We ran r2SCAN on Mg2SiO4 in P-3m1 (+1.2% uniaxial strain along [11-20]) and found that its unit cell dimension c is 4.771 Å, its calculated density is 3.183 g/cc, its mean nearest-neighbour distance is 1.767 Å, its min. O–1NN distance is 1.615 Å, its maximum distance from O to its first-shell neighbors is 1.655 Å and its mean ε_trans is -0.302 %. Experimentally, unstrained Mg2SiO4 (forsterite, Pnma) has a density of 3.2 g/cm³ (specific gravity).
When orthorhombic Ba2CuO3 in #71 is calculated with r2SCAN (remark: doubtful: two programs disagree under PBEsol), the unit cell dimension c is 13.07 Å.
When tetragonal Cu4As in #87 (-1.2% uniaxial strain along [110]) is calculated with r2SCAN, the unit cell dimension c is 3.717 Å, the calculated density is 8.759 g/cc, the mean nearest-neighbour distance is 2.530 Å, the min. As–1NN distance is 2.533 Å, the maximum distance from As to its first-shell neighbors is 2.657 Å and the mean ε_trans is 0.495 %.
When ilmenite-type zinc metasilicate (-1.5% uniaxial strain along [1-100]) is calculated with HSE06, the unit cell dimension c is 13.86 Å, the calculated density is 5.268 g/cc, the mean nearest-neighbour distance is 1.803 Å, the min. Si–1NN distance is 1.758 Å, the maximum distance from Si to its first-shell neighbors is 1.811 Å and the mean ε_trans is 0.461 %. In the lab, unstrained ZnSiO3 (ilmenite, R-3) shows a = 4.746, c = 13.757 Å and a density of 5.253 g/cm³ (X-ray density, powder X-ray diffraction).
We ran r2SCAN on tetragonal MgHf2Au3 in #123 (remark: doubtful) and found that its unit cell dimension c is 11.11 Å.
When hexagonal lanthana in #164 (+0.8% biaxial strain in the (10-10) plane) is calculated with r2SCAN, the unit cell dimension c is 6.169 Å, the calculated density is 6.561 g/cc, the mean nearest-neighbour distance is 2.428 Å, the min. La–1NN distance is 2.364 Å, the maximum distance from La to its first-shell neighbors is 2.754 Å and the out-of-plane strain ε_⊥ for the (10-10) orientation is -0.905 %. In the lab, unstrained La2O3 (P-3m1) shows a density of 6.51 g/cm³ (theoretical full density). In the lab, unstrained La2O3 (hexagonal, P-3m1) shows a = 3.938, c = 6.142 Å.
We ran r2SCAN on rhombohedral Al7P2As3Sb2 in #160 (-1.5% biaxial strain in the (10-10) plane) and found that its unit cell dimension c is 68.99 Å, its calculated density is 3.637 g/cc, its mean nearest-neighbour distance is 2.439 Å, its min. P–1NN distance is 2.351 Å, its maximum distance from P to its first-shell neighbors is 2.454 Å and its out-of-plane strain ε_⊥ for the (10-10) orientation is 0.977 %.
When rhombohedral KSr2O6I in #148 (-1.5% biaxial strain in the (11-20) plane) is calculated with r2SCAN, the unit cell dimension c is 13.93 Å, the calculated density is 4.793 g/cc, the mean nearest-neighbour distance is 2.063 Å, the min. K–1NN distance is 2.500 Å, the maximum distance from K to its first-shell neighbors is 2.580 Å and the out-of-plane strain ε_⊥ for the (11-20) orientation is 1.216 %.
We ran r2SCAN on tetragonal BeLiVO4 in #82 (+2.25% biaxial strain in the (100) plane) and found that its unit cell dimension c is 7.802 Å, its calculated density is 2.744 g/cc, its mean nearest-neighbour distance is 1.706 Å, its min. Li–1NN distance is 2.056 Å, its maximum distance from Li to its first-shell neighbors is 2.070 Å and its out-of-plane strain ε_⊥ for the (100) orientation is -1.563 %.
When chalcopyrite ZnSnP2 in I-42d (+1.6% biaxial strain in the (100) plane) is calculated with r2SCAN, the unit cell dimension c is 11.51 Å, the calculated density is 4.447 g/cc, the mean nearest-neighbour distance is 2.429 Å, the min. Sn–1NN distance is 2.533 Å, the maximum distance from Sn to its first-shell neighbors is 2.534 Å and the out-of-plane strain ε_⊥ for the (100) orientation is -1.564 %. In the lab, unstrained ZnSnP2 (I-42d) shows a = 5.65, c = 11.3 Å. In the lab, unstrained ZnSnP2 (chalcopyrite, I-42d) shows a density of 4.527 g/cm³ (X-ray).
When hexagonal cadmium selenide (-1% biaxial strain in the (10-10) plane) is calculated with r2SCAN, the unit cell dimension c is 7.007 Å, the calculated density is 5.554 g/cc, the mean nearest-neighbour distance is 2.647 Å, the min. Cd–1NN distance is 2.647 Å, the maximum distance from Cd to its first-shell neighbors is 2.652 Å and the out-of-plane strain ε_⊥ for the (10-10) orientation is 1.124 %. Measurements on unstrained CdSe (P63mc) find a density of 5.74 g/cm³ (300 K). Measurements on unstrained CdSe (hexagonal, point group 6mm, P63mc) find c = 7.01 Å (single crystal).
When AgCuCdSiSe4 in I-4 (+3.6% uniaxial strain along [110]) is calculated with HSE06, the unit cell dimension c is 11.16 Å, the calculated density is 5.321 g/cc, the mean nearest-neighbour distance is 2.410 Å, the min. Cu–1NN distance is 2.447 Å, the maximum distance from Cu to its first-shell neighbors is 2.447 Å and the mean ε_trans is -1.235 %.
We ran r2SCAN on tetragonal Cu2InGaTe4 in #82 (+1.5% biaxial strain in the (110) plane) and found that its unit cell dimension c is 12.45 Å, its calculated density is 5.806 g/cc, its mean nearest-neighbour distance is 2.631 Å, its min. Cu–1NN distance is 2.588 Å, its maximum distance from Cu to its first-shell neighbors is 2.618 Å and its out-of-plane strain ε_⊥ for the (110) orientation is -1.006 %.
We ran HSE06 on CaY2SnO6 in R3 (+4.5% biaxial strain in the (10-10) plane) and found that its unit cell dimension c is 15.62 Å, its calculated density is 4.917 g/cc, its mean nearest-neighbour distance is 2.151 Å, its min. O–1NN distance is 2.074 Å, its maximum distance from O to its first-shell neighbors is 2.655 Å and its out-of-plane strain ε_⊥ for the (10-10) orientation is -3.367 %.
We ran HSE06+D3 on rhombohedral TeSe2 in #166 (+1% uniaxial strain along [1-100]) and found that its unit cell dimension c is 19.05 Å, its calculated density is 5.587 g/cc, its mean nearest-neighbour distance is 2.791 Å, its min. Te–1NN distance is 2.791 Å, its maximum distance from Te to its first-shell neighbors is 2.796 Å and its mean ε_trans is -0.266 %.
We ran r2SCAN on orthorhombic Ba2Ag2In in #71 (remark: doubtful: two programs disagree under PBEsol) and found that its unit cell dimension c is 10.09 Å.
When tetragonal MgHgS2 in #115 (-1% uniaxial strain along [100]) is calculated with r2SCAN, the unit cell dimension c is 5.755 Å, the calculated density is 4.960 g/cc, the mean nearest-neighbour distance is 2.476 Å, the min. S–1NN distance is 2.445 Å, the maximum distance from S to its first-shell neighbors is 2.566 Å and the mean ε_trans is 0.377 %.
We ran r2SCAN on rhombohedral AlRhF6 in #148 (-3% uniaxial strain along [1-100]) and found that its unit cell dimension c is 13.23 Å, its calculated density is 4.647 g/cc, its mean nearest-neighbour distance is 1.827 Å, its min. F–1NN distance is 1.802 Å, its maximum distance from F to its first-shell neighbors is 1.982 Å and its mean ε_trans is 0.530 %.
We ran r2SCAN on tetragonal AlP (aluminum phosphide) in #136 (+3% biaxial strain in the (100) plane) and found that its unit cell dimension c is 4.016 Å, its calculated density is 2.175 g/cc, its mean nearest-neighbour distance is 2.393 Å, its min. Al–1NN distance is 2.393 Å, its maximum distance from Al to its first-shell neighbors is 2.421 Å and its out-of-plane strain ε_⊥ for the (100) orientation is -3.016 %. In the lab, unstrained AlP (F-43m) shows a density of 2.41 g/cm³.
When tetragonal LiBa4CuC2O10 in #121 (-0.75% uniaxial strain along [100]) is calculated with HSE06, the unit cell dimension c is 15.30 Å, the calculated density is 5.274 g/cc, the mean nearest-neighbour distance is 1.802 Å, the min. O–1NN distance is 1.276 Å, the maximum distance from O to its first-shell neighbors is 1.840 Å and the mean ε_trans is 0.186 %.
We ran HSE06 on tetragonal K2BiOF5 in #107 (remark: doubtful: two programs disagree under PBEsol) and found that its unit cell dimension c is 9.810 Å and its mean bond length between the K site and its 12 nearest neighbours is 3.207 Å.
We ran r2SCAN on CeCoGe3 in I4mm (+0.5% uniaxial strain along [100]) and found that its unit cell dimension c is 9.678 Å, its calculated density is 7.755 g/cc, its mean nearest-neighbour distance is 2.454 Å, its min. Ce–1NN distance is 3.094 Å, its maximum distance from Ce to its first-shell neighbors is 3.471 Å and its mean ε_trans is -0.130 %. As measured, unstrained CeCoGe3 (BaNiSn3 type, I4mm) has c = 9.829 Å.
We ran r²SCAN+D3(BJ) on rhombohedral Ga2SeS in #160 (+1% uniaxial strain along [1-100]) (remark: doubtful) and found that its unit cell dimension c is 47.26 Å.
We ran r2SCAN on tetragonal Au5Cu4 in #139 and found that its unit cell dimension c is 3.567 Å, its calculated density is 15.28 g/cc and its mean nearest-neighbour distance is 2.652 Å.
When tetragonal Sr2TiNbO6 in #87 (+2% uniaxial strain along [110]) is calculated with r2SCAN, the unit cell dimension c is 7.928 Å, the calculated density is 5.404 g/cc, the mean nearest-neighbour distance is 2.128 Å, the min. Nb–1NN distance is 1.995 Å, the maximum distance from Nb to its first-shell neighbors is 2.031 Å and the mean ε_trans is -0.407 %.
We ran HSE06 on SrAg2PbCl6 in R-3 (+1.5% uniaxial strain along [1-100]) and found that its unit cell dimension c is 20.16 Å, its calculated density is 3.983 g/cc, its mean nearest-neighbour distance is 2.707 Å, its min. Cl–1NN distance is 2.649 Å, its maximum distance from Cl to its first-shell neighbors is 3.099 Å and its mean ε_trans is -0.614 %.
When orthorhombic NaAgTe in #67 is calculated with PBEsol (remark: doubtful), the unit cell dimension c is 4.969 Å.
We ran r2SCAN on rhombohedral potassium niobate in #160 (+0.75% uniaxial strain along [1-100]) (remark: doubtful: the cells may differ in a second way, such as a distortion that only some of them made, so their differences needn't come from the stated change) and found that its unit cell dimension c is 6.957 Å, its calculated density is 4.589 g/cc, its mean nearest-neighbour distance is 2.063 Å, its min. Nb–1NN distance is 1.881 Å, its maximum distance from Nb to its first-shell neighbors is 2.170 Å and its mean ε_trans is -0.292 %. In experiments on unstrained KNbO3 (perovskite type), the density is 4.62 g/cm³ (X-ray cell volume).
We ran HSE06 on K2ZnGeCl6 in R3 (+1.5% biaxial strain in the (10-10) plane) and found that its unit cell dimension c is 22.65 Å, its calculated density is 2.058 g/cc, its mean nearest-neighbour distance is 2.461 Å, its min. Zn–1NN distance is 2.192 Å, its maximum distance from Zn to its first-shell neighbors is 2.194 Å and its out-of-plane strain ε_⊥ for the (10-10) orientation is -1.535 %.
When rhombohedral KTlI2 in #160 (+4.5% uniaxial strain along [11-20]) is calculated with r2SCAN, the unit cell dimension c is 25.80 Å, the calculated density is 4.571 g/cc, the mean nearest-neighbour distance is 3.538 Å, the min. Tl–1NN distance is 3.523 Å, the maximum distance from Tl to its first-shell neighbors is 3.560 Å and the mean ε_trans is -1.617 %.
We ran r2SCAN on hexagonal MoO3 (molybdenum(VI) oxide) in #173 (-1.2% biaxial strain in the (10-10) plane) and found that its unit cell dimension c is 4.574 Å, its calculated density is 4.981 g/cc, its mean nearest-neighbour distance is 1.759 Å, its min. Mo–1NN distance is 1.757 Å, its maximum distance from Mo to its first-shell neighbors is 1.762 Å and its out-of-plane strain ε_⊥ for the (10-10) orientation is 0.655 %. Experiment gives unstrained MoO3 (Pnma) a density of 4.7 g/cm³ (298 K).
When orthorhombic Sr2CuPdCl8 in #69 is calculated with HSE06 (remark: not the ground state; doubtful: two programs disagree under PBEsol), the unit cell dimension c is 12.63 Å.